First-principles data

formula; symmetry; case; functional; remark; cell volume per atom [Å3/atom]; expt.
tetragonal osmium tetroxide; I-42m; at a pressure of 1 GPa; HSE06+D3; -; 16; OsO4 (C2) at ambient pressure: volume 16.43 Å³/atom (diffraction)
tetragonal BeCd3S4; I-42m; -; r2SCAN; -; 22; -
trigonal ordered Sn0.375Ge0.25Si0.375; P3m1; at a pressure of 3 GPa; MACE-MPA-0 (machine-learned potential); -; 25; -
rhombohedral carbonyl sulfide; R3m; at a pressure of 2 GPa; r²SCAN+D3(BJ); -; 18; -
C10H6Br2AgI4N2; P-1; at 2 GPa; r²SCAN+D3(BJ); -; 16; -
orthorhombic CoAu4Cu3; Pmmm; -; HISS; doubtful: it relaxed to a cell whose proportions differ from the given one's by over 8%; 15; -
orthorhombic ordered Hf0.75Ti0.25TaSi; Amm2; under uniaxial strain of -2% in the [010] direction; r2SCAN; -; 17; -
orthorhombic Zr8Co3Cu; C222; (010) in-plane biaxial strain of -1%; vdW-DF2; -; 20; -